With PET-OMat-S (machine-learned potential), we obtain for WSbO<sub>4</sub> in No. 88 a lowest optical phonon frequency at Γ (imaginary shown as negative) of -166.4 cm⁻¹.
Calculations on Se in No. 152 (-2.4% biaxial strain in the (0001) plane, other dimensions held) with PBE+D3(BJ) yield a strain-induced change in total energy of 4.881 meV per atom and a mean in-plane normal stress in the tension-positive convention of -1.364 GPa.
With PET-OMAD-S (machine-learned potential), we obtain for WZ AlAs a G<sub>Hill</sub> of 35.32 GPa, a Young's modulus E in the Hill approximation of 90.76 GPa, a stiffness matrix element C11 of 121.8 GPa, a stiffness matrix element C12 of 52.87 GPa, a stiffness matrix element C13 of 35.53 GPa and a stiffness matrix element C33 of 141.2 GPa. Experimentally, AlAs (F-43m) has a shear modulus of 42.4 GPa and a Young's modulus of 116 GPa.
Calculations on TaMo5 in P2/m (+1.5% uniaxial strain along [010]) with DFT-LDA yield a distance from Mo to its farthest first-shell neighbor of 3.172 Å and an average transverse strain of -0.478 %.
With DFT (PBEsol), we obtain for AlPO4 in P3121 (at 15 GPa) a calculated energy gap of 6.26 eV. In experiments on AlPO4 (phase not stated) at ambient pressure, the optical gap is 8.1 eV.
Calculations on TiSnS<sub>3</sub>Se in No. 156 with DFT-LDA yield a stiffness matrix element C44 of 13.44 GPa and a polycrystalline Poisson's ratio ν (Hill average) of 0.236.
With SCAN, we obtain for SrAlSnH in P3m1 a formation energy from the elements of -0.54 eV per atom.
With rev-vdW-DF2, we obtain for GaBP<sub>2</sub> in No. 164 a density of states within about 0.2 eV of the Fermi energy of 0.309 states/eV per atom.
Calculations on 4H-SiC in P63mc (+1% biaxial strain in the (11-20) plane) with DFT-LDA yield a m<sub>e</sub>* of 0.36 m0. Measurements on unstrained SiC (4H, P63mc) find an electron mass of 0.36 m_e (conductivity).
Calculations on HfGe<sub>3</sub>O<sub>8</sub> in No. 71 with DFT (PBE) (remark: doubtful) yield a m<sub>e</sub>* of 0.25 m0.
Calculations on CuAl2-type CrSb<sub>2</sub> (spins ferromagnetic) with DFT (PBE) yield a volume per atom of 20.6 Å3/atom. In experiments on CrSb2 (Pnnm), the volume is 22.59 Å³/atom (diffraction).
With PBE+U, we obtain for Ba<sub>2</sub>Fe<sub>3</sub>AgO<sub>6</sub> in No. 69 a net spin moment of 0.00 μB/atom.
Calculations on AlIn<sub>3</sub>O<sub>6</sub> in No. 146 (-2.4% biaxial strain in the (11-20) plane, other dimensions held) with DFT (PBE) (remark: doubtful) yield a strain-induced change in total energy of 17.25 meV per atom.
With DFT (PBE), we obtain for MnFeB<sub>8</sub> in No. 10 (+2.25% shear strain between [100] and [010]) a net spin moment of 0.05 μB/atom.
Calculations on VRuN in No. 119 with MACE-MPA-0 (machine-learned potential) yield a formation energy from the elements of -0.31 eV per atom.
With DFT (PBEsol), we obtain for CrB-type ZrNi (at 5 GPa) a distance from Ni to its farthest first-shell neighbor of 2.708 Å and a relative volume change of -3.087 %.